First-principles data

According to MACE-MPA-0 (machine-learned potential), hafnium zirconium niobium silicide (HfZrNb₂Si₈) (Imm2) (remark: without LO-TO splitting) has a highest-frequency Γ mode without LO–TO splitting of 397 cm^-1.
According to PET-MAD-S 1.6 (machine-learned potential), B2 CoGa (Pm-3m) (-1.5% biaxial strain in the (001) plane) (remark: without LO-TO splitting) has a highest-frequency Γ mode without LO–TO splitting of 254 cm^-1.
According to PBEsol, lead cadmium tin hydride (PbCdSnH₂) (P3m1) (remark: without LO-TO splitting) has a highest-frequency Γ mode without LO–TO splitting of 1391 cm^-1.
According to GFN1-xTB (tight binding), 2H-WSe₂ (P6₃/mmc) (under biaxial strain of -1% in the (0001) plane) (remark: without LO-TO splitting) has a highest-frequency Γ mode without LO–TO splitting of 314 cm^-1. Experiment gives unstrained WSe2 (P63/mmc) a highest zone-centre phonon of 310 cm⁻¹ (resonant Raman scattering).